First-principles data

compound  space group  system  experiment  functional  remark  result
Heusler TiCo2Sn  -  -  ordered moment = 1.03 μB (for Co, Moment per Co)  PBE  -  avg. Fermi velocity vF 3.309 10⁵ m/s; highest spin magnetic moment among all atomic sites 1.042 μB
Cs2CuScCl6  No. 164  -  -  PET-OMAD-S (machine-learned potential)  -  ΔEf -1.8 eV per atom
δ′-NbN  P63/mmc  -  volume = 10.55 Å³/atom (diffraction)  PBE  -  average volume per atom 11 Å³/atom
Re3Fe3Pt2  No. 38  -  -  PET-OMat-S (machine-learned potential)  without LO-TO splitting  maximum zone-center phonon frequency (no LO-TO splitting) 222 cm⁻¹
SnSi7  No. 215  -  -  PBEsol  -  mass per unit volume 3.031 g/cm³; average nearest-neighbor distance ⟨dNN⟩ 2.395 Å; lattice parameter a 5.569 Å; average of the 4 shortest interatomic distances from the Sn site 2.526 Å
gallium(III) phosphide  No. 216  in the InP lattice  unstrained GaP (zincblende, F-43m): shear modulus = 58 GPa (isotropic polycrystal average), Young's modulus = 142.9 GPa (isotropic polycrystal average)  LAK  -  Voigt–Reuss–Hill shear modulus 37.88 GPa; VRH Young's modulus 76.84 GPa; elastic tensor component C11 77.69 GPa; elastic tensor component C12 0.72 GPa; elastic tensor component C44 37.47 GPa
Sc2InGaO6  No. 8  -  -  LDA  -  computed minimum direct energy gap 3.544 eV
YScIn2N4  Cm  -  -  PBE  -  relative energy E_rel (reference: C2/m ordering) 8.066 meV atom⁻¹
Y4S3Te3  No. 160  -  -  LDA  doubtful: it includes the strain energy of another functional's geometry  ΔEf -1.8 eV per atom
TiSi2O6  No. 21  at 3 GPa  -  PBE  -  average volume per atom 16 Å³/atom
Al2NP  No. 156  -  -  PBE  -  bulk modulus B 111 GPa
CaCd2ZnO4  No. 6  -  -  SevenNet-0 (machine-learned potential)  without LO-TO splitting  maximum zone-center phonon frequency (no LO-TO splitting) 476 cm⁻¹
InGaAl2Sb4  Pm  -  -  PET-MAD-S 1.6 (machine-learned potential)  -  average volume per atom 31 Å³/atom
TaCrN2  Pmm2  -  -  MACE-MPA-0 (machine-learned potential)  -  bulk modulus B 275 GPa
CoAg  No. 221  -  -  PBE  -  magnetic moment per atom 0.9 μ_B/atom
CdZnO2  No. 160  -  -  PET-MAD-S 1.6+D3(BJ) (machine-learned potential)  -  minimum optical phonon frequency ω_min at the Γ point (imaginary modes negative) 29.96 cm⁻¹
Rb2WCl6  Fm-3m  on the lattice of Rb2WBr6  -  PBEsol  -  Poisson's ratio νH in the Hill approximation 0.145; polycrystalline longitudinal sound velocity 1.530 km s⁻¹; transverse acoustic velocity vT in polycrystalline form 0.986 km s⁻¹; θD from the mean sound velocity 102.3 K
BiSb3Se2Te4  -  sheet, +1% uniaxial strain along a shortest lattice vector  -  PBEsol  -  lattice parameter a 4.225 Å; lattice parameter b 7.240 Å; average nearest-neighbor distance ⟨dNN⟩ 2.971 Å; distance between the outermost atomic planes 7.063 Å; d_min(Te–first shell) 2.937 Å; maximum distance from Te to its first-shell neighbors 3.040 Å
cubic zinc(II) sulfide  -  -  volume = 20.51 Å³/atom (diffraction)  PBEsol  -  average volume per atom 19 Å³/atom
trigonal Se  P3221  -1% biaxial strain in the (0001) plane  -  PBE+D3(BJ)  -  out-of-plane strain ε⊥ for the (0001) orientation 0.583 %
SI2  P42/mnm  -  -  LDA  -  CBM effective mass 0.34 m_e
SiGe3  No. 115  +2.4% (001) biaxial strain  -  Tersoff (force field)  without LO-TO splitting  maximum zone-center phonon frequency (no LO-TO splitting) 424 cm⁻¹
LiLu4AlS8  No. 216  -  -  PBEsol  -  ΔEf -1.8 eV per atom
Nb2Se5  No. 139  -  -  PBE  -  ΔEf -0.3 eV per atom
rock-salt indium(III) nitride  -  relaxed from the rocksalt structure  -  GFN1-xTB (tight binding)  -  ΔE relative to the ZB phase 134.1 meV atom⁻¹
Sn2GeSi3N8  No. 5  -  -  PBE  -  lattice parameter a 9.722 Å; lattice parameter b 6.924 Å; c 6.826 Å; mass per unit volume 5.103 g/cm³; average nearest-neighbor distance ⟨dNN⟩ 1.804 Å; lattice angle β of the conventional cell 134.2 degrees
CrTiCN  No. 8  +2.4% [010] uniaxial strain  -  revPBE  -  magnetic moment per atom 0.0 μ_B/atom
InGaS2  R3m  +2% biaxial strain in the (0001) plane, other dimensions held  -  PBE+D3(BJ)  without LO-TO splitting  maximum zone-center phonon frequency (no LO-TO splitting) 310 cm⁻¹
RbZnCoF6  No. 74  -  -  r2SCAN  -  magnetic moment per atom 0.0 μ_B/atom
SnGe  No. 44  +1.2% [010] uniaxial strain  -  revPBE  -  average volume per atom 32 Å³/atom
YSc2Ga3N6  No. 8  -  -  PET-OMat-S (machine-learned potential)  -  average volume per atom 12 Å³/atom
NbMo2ReS8  No. 156  -  -  SevenNet-l3i5 (machine-learned potential)  doubtful: it includes the strain energy of another functional's geometry  ΔEf -0.7 eV per atom